Calculated properties

hexagonal V2CGe (P63/mmc)
functional: r²SCAN
lattice parameter a: 3.001 Å
lattice parameter c: 12.03 Å
volumetric mass density: 6.599 g/cm³
average nearest-neighbor distance: 2.177 Å
smallest separation between any vanadium atom and another atom: 2.035 Å
measured: a = 3.003, c = 12.256 Å (powder XRD), density = 6.5 g/cm³

monoclinic PdPtAuCu2 intermetallic (Cm), under 5 GPa pressure
functional: r²SCAN
lattice parameter a: 8.267 Å
b: 3.899 Å
lattice parameter c: 5.776 Å
volumetric mass density: 14.96 g/cm³
average nearest-neighbor distance: 2.602 Å
minimum first-shell distance around Pt: 2.597 Å

orthorhombic magnesium zinc cadmium oxide (Mg2ZnCd2O5) (Imm2)
functional: r²SCAN
lattice parameter a: 3.325 Å
b: 16.79 Å
lattice parameter c: 4.808 Å
volumetric mass density: 5.183 g/cm³
average nearest-neighbor distance: 2.013 Å

orthorhombic BaTiO3
functional: r²SCAN
lattice parameter a: 3.964 Å
b: 5.715 Å
lattice parameter c: 5.748 Å
volumetric mass density: 5.948 g/cm³
average nearest-neighbor distance: 2.064 Å
minimum first-shell distance around Ba: 2.770 Å
measured: a = 3.99, b = 5.669, c = 5.682 Å (diffraction, on the paper's own axes); BaTiO3 (P4mm): density = 5.8 g/cm³ (literature input to plate model)

tetragonal lanthanum magnesium zinc nitride (La2MgZnN) (P4/mmm), under 4.5 GPa pressure
functional: GGA-PBEsol
lattice parameter a: 5.011 Å
lattice parameter c: 4.125 Å
volumetric mass density: 6.117 g/cm³
average nearest-neighbor distance: 2.476 Å
minimum first-shell distance around Mg: 2.063 Å
maximum first-shell bond length around magnesium: 2.063 Å

monoclinic Ba2N2H (C2/c), ε_biax = +2% in the (001) plane
functional: r²SCAN
lattice parameter a: 14.46 Å
b: 4.335 Å
lattice parameter c: 6.987 Å
volumetric mass density: 4.731 g/cm³
average nearest-neighbor distance: 2.123 Å
minimum first-shell distance around N: 1.280 Å

trigonal Hf3Zr2S6Se4 (P3m1), under 1 GPa pressure
functional: r2SCAN+D3(BJ)
lattice parameter a: 3.678 Å
lattice parameter c: 29.37 Å
volumetric mass density: 5.915 g/cm³
average nearest-neighbor distance: 2.585 Å
minimum first-shell distance around Zr: 2.548 Å
maximum first-shell bond length around zirconium: 2.678 Å

orthorhombic strontium lead sulfide (SrPb3S4) (Cmmm)
functional: r²SCAN
lattice parameter a: 8.486 Å
b: 11.99 Å
lattice parameter c: 4.239 Å
volumetric mass density: 6.447 g/cm³
average nearest-neighbor distance: 2.994 Å

1T-WS2
functional: r2SCAN+D3(BJ)
lattice parameter a: 3.225 Å
lattice parameter c: 5.973 Å
volumetric mass density: 7.655 g/cm³
average nearest-neighbor distance: 2.415 Å
average nearest-neighbor distance around W (CN = 6): 2.415 Å
measured: WS2 (tungstenite, P63/mmc): density = 7.75 g/cm³

Au2Ga2Te3Se (C2)
functional: r²SCAN
lattice parameter a: 13.45 Å
b: 6.194 Å
lattice parameter c: 6.165 Å
volumetric mass density: 7.208 g/cm³
average nearest-neighbor distance: 2.584 Å
∠(a, c) of the conventional cell: 116.8 °

rhombohedral gold cobalt oxide (AuCoO2) (R-3m)
functional: r²SCAN
lattice parameter a: 2.887 Å
lattice parameter c: 18.26 Å
volumetric mass density: 10.88 g/cm³
average nearest-neighbor distance: 1.962 Å

monoclinic CsRbK2Cd4As4 (C2/m), -1.2% strain applied along the [001] axis
functional: r²SCAN
lattice parameter a: 22.65 Å
b: 4.574 Å
lattice parameter c: 7.787 Å
volumetric mass density: 4.578 g/cm³
average nearest-neighbor distance: 2.970 Å
minimum first-shell distance around Rb: 3.817 Å

Ga4BP5 (I-4m2)
functional: r²SCAN
lattice parameter a: 3.706 Å
lattice parameter c: 26.78 Å
volumetric mass density: 4.014 g/cm³
average nearest-neighbor distance: 2.268 Å

AuAsTe4 (C2/m), -1.5% uniaxial strain along [100]
functional: GGA-PBEsol
lattice parameter a: 12.41 Å
b: 4.246 Å
lattice parameter c: 7.072 Å
volumetric mass density: 8.334 g/cm³
average nearest-neighbor distance: 2.832 Å
minimum first-shell distance around Au: 2.810 Å

MgCdSeTe (R3m), at 3 GPa
functional: r²SCAN
lattice parameter a: 4.340 Å
lattice parameter c: 21.29 Å
volumetric mass density: 4.925 g/cm³
average nearest-neighbor distance: 2.631 Å
minimum first-shell distance around Mg: 2.581 Å
maximum first-shell bond length around magnesium: 2.743 Å

tetragonal TiSiC2 (P-4m2), under 4.5 GPa pressure
functional: r²SCAN
lattice parameter a: 3.166 Å
lattice parameter c: 4.587 Å
volumetric mass density: 3.611 g/cm³
average nearest-neighbor distance: 1.927 Å
minimum first-shell distance around C: 1.898 Å
maximum first-shell bond length around carbon: 2.015 Å

tetragonal Ta5Mo intermetallic (P4/mmm)
functional: r²SCAN
lattice parameter a: 3.263 Å
lattice parameter c: 9.902 Å
volumetric mass density: 15.76 g/cm³
average nearest-neighbor distance: 2.815 Å
average nearest-neighbor distance around Mo (CN = 8): 2.787 Å

tetragonal VSn intermetallic (I4/mmm)
functional: r²SCAN
lattice parameter a: 3.191 Å
lattice parameter c: 14.93 Å
volumetric mass density: 7.411 g/cm³
average nearest-neighbor distance: 2.686 Å
average nearest-neighbor distance around V (CN = 13): 2.856 Å

tetragonal magnesium cadmium zinc oxide (Mg2CdZnO4) (P-4m2), under 6 GPa pressure
functional: r²SCAN
lattice parameter a: 3.261 Å
lattice parameter c: 9.261 Å
volumetric mass density: 4.898 g/cm³
average nearest-neighbor distance: 1.973 Å
minimum first-shell distance around Mg: 1.942 Å
maximum first-shell bond length around magnesium: 1.942 Å

orthorhombic AgCu2 intermetallic (Immm)
functional: GGA-PBEsol
lattice parameter a: 2.738 Å
b: 3.449 Å
lattice parameter c: 8.371 Å
volumetric mass density: 9.870 g/cm³
average nearest-neighbor distance: 2.559 Å

orthorhombic In4PAsSb2 (Pmm2), ε_biax = -0.5% in the (001) plane
functional: r²SCAN
lattice parameter a: 4.425 Å
b: 4.426 Å
lattice parameter c: 12.59 Å
volumetric mass density: 5.447 g/cm³
average nearest-neighbor distance: 2.694 Å
minimum first-shell distance around As: 2.663 Å

KScMnCl6 (P312)
functional: HSE
lattice parameter a: 6.576 Å
lattice parameter c: 6.969 Å
volumetric mass density: 2.238 g/cm³
average nearest-neighbor distance: 2.580 Å

rhombohedral Ir4Ni intermetallic (R-3m), ε_biax = -2% in the (0001) plane
functional: r²SCAN
lattice parameter a: 2.645 Å
lattice parameter c: 32.67 Å
volumetric mass density: 20.83 g/cm³
average nearest-neighbor distance: 2.600 Å
minimum first-shell distance around Ir: 2.570 Å
maximum first-shell bond length around iridium: 2.725 Å

tetragonal silver mercury aluminum telluride (AgHg2AlTe4) (I-42m), under 3 GPa pressure
functional: HSE
lattice parameter a: 6.351 Å
lattice parameter c: 12.33 Å
volumetric mass density: 6.987 g/cm³
average nearest-neighbor distance: 2.659 Å
minimum first-shell distance around Hg: 2.782 Å
maximum first-shell bond length around mercury: 2.782 Å

RuN2 (Pnnm)
functional: GGA-PBEsol
lattice parameter a: 4.061 Å
b: 4.859 Å
lattice parameter c: 2.672 Å
volumetric mass density: 8.129 g/cm³
average nearest-neighbor distance: 1.575 Å
measured: a = 4.073, b = 4.888, c = 2.707 Å (on the paper's own axes)

monoclinic Tl2ZrCl4IBr (Cm), ε_biax = +1.5% in the (001) plane
functional: r²SCAN
lattice parameter a: 13.37 Å
b: 7.290 Å
lattice parameter c: 7.283 Å
volumetric mass density: 4.795 g/cm³
average nearest-neighbor distance: 2.733 Å
minimum first-shell distance around Cl: 2.465 Å

trigonal nickel rhenium oxide (NiRe2O8) (P-3m1), ε_biax = +1% in the (0001) plane
functional: r2SCAN+rVV10
lattice parameter a: 5.699 Å
lattice parameter c: 5.856 Å
volumetric mass density: 5.636 g/cm³
average nearest-neighbor distance: 1.749 Å
minimum first-shell distance around Ni: 1.999 Å
maximum first-shell bond length around nickel: 1.999 Å
measured: unstrained NiRe2O8 (trigonal, P-3m1): a = 5.669, c = 6.144 Å

monoclinic Zn4S2SeTe (Pm)
functional: r²SCAN
lattice parameter a: 6.537 Å
b: 3.987 Å
lattice parameter c: 6.893 Å
volumetric mass density: 4.919 g/cm³
average nearest-neighbor distance: 2.390 Å
∠(a, c) of the conventional cell: 90.06 °

HfO2 (Pca21), +1% uniaxial strain along [100]
functional: r²SCAN
lattice parameter a: 5.299 Å
b: 5.016 Å
lattice parameter c: 5.051 Å
volumetric mass density: 10.41 g/cm³
average nearest-neighbor distance: 2.058 Å
minimum first-shell distance around O: 2.030 Å
measured: unstrained HfO2 (tetragonal, P42/nmc): density = 10 g/cm³

tetragonal MnCo2Al3 intermetallic (P4/mmm)
functional: GGA-PBEsol
lattice parameter a: 2.817 Å
lattice parameter c: 8.807 Å
volumetric mass density: 6.029 g/cm³
average nearest-neighbor distance: 2.458 Å

monoclinic In3GaTeS3 (Pm)
functional: r²SCAN
lattice parameter a: 4.898 Å
b: 4.003 Å
lattice parameter c: 10.68 Å
volumetric mass density: 5.059 g/cm³
average nearest-neighbor distance: 2.514 Å
∠(a, c) of the conventional cell: 90.81 °

monoclinic BaGe2P2 (C2/m)
functional: r2SCAN+rVV10
lattice parameter a: 6.788 Å
b: 3.921 Å
lattice parameter c: 9.024 Å
volumetric mass density: 4.921 g/cm³
average nearest-neighbor distance: 2.656 Å
average nearest-neighbor distance around Ba (CN = 6): 3.168 Å
measured: BaGe2P2 (P42mc): density = 4.6 g/cm³ (single crystal, measured density)